First-principles data

Task: estimate the r2SCAN+U result for Li2Ni2Mo3O12 [P-1].
Answer: shear modulus 26 GPa and Young's modulus 70 GPa

Task: estimate the r2SCAN+rVV10 result for NaMg4Te4I [P213].
Answer: net moment 0.00 μB/atom

Q: What does G₀W₀@r2SCAN give for MgBeSn2As4 [I-4]?
A: The calculated band gap by G0W0 is 1.41 eV.

Q: What does r2SCAN meta-GGA give for Y16PtSi11 [P-4]?
A: The volume is 24.2 Å³/atom.

Task: estimate the r2SCAN meta-GGA result for the (131) LaNiSi2 surface [Cmcm] (spin polarization neglected).
Answer: surface energy 1.26 J/m2

Task: estimate the r2SCAN meta-GGA result for TiGeO4 [Cmcm].
Answer: density 4.39 g/cm³, energy above competing phases 144 meV/atom and cohesive energy 5.72 eV/atom

As measured, Tl (P63/mmc) has a volume of 28.57 Å³/atom (297 K, diffraction).
Task: estimate the r2SCAN meta-GGA result for Tl [Fm-3m].
Answer: volume 29.8 Å³/atom

Task: estimate the r2SCAN meta-GGA result for SrPd2Si2 [I4/mmm].
Answer: density 6.40 g/cm³, energy above competing phases -12 meV/atom, cohesive energy 4.63 eV/atom and states at Fermi level 0.54 per eV per atom

Task: estimate the DD-RSH-CAM with spin-orbit coupling result for ZnInGaSnAs2P2 [P1].
Answer: calculated band gap 1.32 eV

Task: estimate the HSE06 hybrid DFT result for Mg2ZnBN3 [P63/mmc].
Answer: calculated band gap 2.10 eV

Task: estimate the r2SCAN meta-GGA result for the (011) Ag3As2O7 surface [P21/c] (remark: perhaps lowered by a distortion).
Answer: surface energy 0.41 J/m2

Q: What does rev-vdW-DF2 give for Bi6Zr5Se16 [C2/m]?
A: The energy of formation is -0.85 eV/atom.

Task: estimate the r2SCAN meta-GGA result for CuVMo3S8 [Pnnm].
Answer: density 4.70 g/cm³, energy above competing phases 45 meV/atom and cohesive energy 4.69 eV/atom

Task: estimate the r2SCAN meta-GGA result for Ba3(O2)4 [C2/m].
Answer: density 4.78 g/cm³ and cohesive energy 4.29 eV/atom

Q: What does r2SCAN meta-GGA give for the (11-21) surface of NiIr2O6 [P321]?
A: The adsorption energy of H by r2SCAN is -1.83 eV, the adsorption energy of O by r2SCAN is 1.68 eV and the adsorption energy of H less that of O by r2SCAN is -3.50 eV.

Q: What does r2SCAN meta-GGA give for LiMgAl2 [I4/mmm]?
A: The energy of formation is -0.07 eV/atom.